DFT results

| Compound | Space group | System | Method | Remark | Result | measured |
|---|---|---|---|---|---|---|
| infinite-layer FeCaO2 | P4/mmm | using the CaCuO2 cell parameters | WC | - | net spin moment 0.7 μ_B/atom | - |
| Al3N2P | I-4m2 | on the lattice of Ga3N2P | HSE06 | - | computed E_g^dir 1.224 eV | - |
| LaCu2BiO2S2 | P4mm | on the lattice of LaCu2BiO2Se2 | r²SCAN | without LO-TO splitting | highest optical phonon frequency at Γ 434 1/cm | - |
| SnHgCuAgTe4 | I-4 | - | HSE12s | - | computed band gap 0.3 eV | - |
| ordered BeZn0.5Cd0.5Se2 | Pm | - | PBEsol | - | static dielectric constant κ 10 | - |
| ZnPtPdSc | F-43m | - | PBEsol+DMFT | - | maximum long-time d-shell magnetic moment in the paramagnetic phase 0.001 μB; largest instantaneous d-shell magnetic moment 0.674 μB; mass enhancement factor 1.004 | - |
| ordered MgTe0.2Se0.8 | Immm | - | r²SCANh+SOC | - | computed E_g^dir 1.975 eV | - |
| Al3N2As | P3m1 | - | PBEsol | - | volume 14 Å^3/atom | - |
| PdAgAl2 | P4/mmm | - | PET-OMat-S (machine-learned potential) | - | minimum optical phonon frequency ω_min at the Γ point (imaginary modes negative) 76.42 1/cm | - |
| GaHgCl | P3m1 | - | r²SCAN+rVV10 | - | computed band gap 0.5 eV | - |
| BeCd6S7 | R3m | - | r²SCAN | - | elastic-constant Debye temperature T_D 191.2 K | - |
| V3S2 | I4/mmm | - | r²SCAN+D3(BJ) | - | bulk elastic modulus 86 GPa | - |
| BaSrTiSe4 | P21/m | - | MACE-MPA-0 (machine-learned potential) | - | volume 32 Å^3/atom | - |
| cobalt mononitride (CoN) | F-43m | at 9 gigapascals | r²SCAN | - | computed band gap 0.0 eV | - |
| La2InGa3Al4 | Amm2 | - | MACE-MPA-0 (machine-learned potential) | - | minimum optical phonon frequency ω_min at the Γ point (imaginary modes negative) 57.47 1/cm | - |
| ordered Ba0.25Sr0.75IBr | Pm | - | PBEsol | - | m_e* 0.48 m₀ | - |
| Cu3Ag | Cmmm | - | r²SCAN | - | bulk resistivity at room temperature 2 μΩ·cm | - |
| ordered Mo1.5W0.5N | Pmm2 | - | HSE06 | - | heat of formation -0.3 eV atom⁻¹ | - |
| LiKRbAs | P21/m | - | rev-vdW-DF2 | - | heat of formation -0.5 eV atom⁻¹ | - |
| lithium nitride (Li3N) | Pm-3m | uniaxially strained by -1% along [001] | DD-r²SCANH | - | computed band gap 2.2 eV | unstrained Li3N (P6/mmm): band gap 2.2 eV (300 K) |
| ordered LaSb0.75As0.25 | Pm-3m | - | PBEsol | - | VRH shear modulus G 33.08 GPa; Hill Young's modulus E_H 83.81 GPa; highest Γ-point phonon frequency of the simulation cell 148.9 1/cm; ΔH_mix relative to LaSb (Fm-3m) and LaAs (Fm-3m) 33.10 meV atom⁻¹; ν_VRH 0.267; isotropic aggregate V_P 4.034 km/s | - |
| InBNAs | Amm2 | - | rev-vdW-DF2 | - | heat of formation -0.1 eV atom⁻¹ | - |
| BiSc2NaO6 | R3 | - | LDA | - | m_e* 0.66 m₀ | - |
| PbSi3CGe3 | Pmm2 | - | PBEsol | without LO-TO splitting | highest optical phonon frequency at Γ 749 1/cm | - |
| AlTa | Cmmm | - | PBEsol | without LO-TO splitting | highest optical phonon frequency at Γ 307 1/cm | - |
| Ru2AlTi | C2/m | - | HSE06 | - | DOS near E_F (about ±0.4 eV) 0.444 states/eV per atom; highest Γ-point phonon frequency of the simulation cell 347.7 1/cm | - |
| AlGa2Zr6 | P-62m | - | SCAN | - | heat of formation -0.4 eV atom⁻¹ | - |
| barium disilicide (BaSi2) | P6/mmm | uniaxially strained by -1% along [11-20] | LDA | - | volume 24 Å^3/atom | unstrained BaSi2 (P6/mmm): volume 26.87 Å³/atom (diffraction) |
| Mg2SrH6 | P4/mmm | - | PBEsol | - | second-order elastic constant C13 30.36 GPa; second-order elastic constant C33 85.87 GPa; second-order elastic constant C44 15.66 GPa; ν_VRH 0.266; isotropic aggregate V_P 5.988 km/s; v_t (polycrystal) 3.380 km/s | - |
| AgCu2Pd | P4/mmm | using the PdCu2In cell parameters | PBEsol | - | computed band gap 0.0 eV | - |
| Fe3Ir3CrV | P-6m2 | - | r²SCAN | doubtful | volume 13 Å^3/atom | - |
| CsFr2I3Cl6 | C2/m | - | r²SCAN+D4 | - | m_e* 0.92 m₀ | - |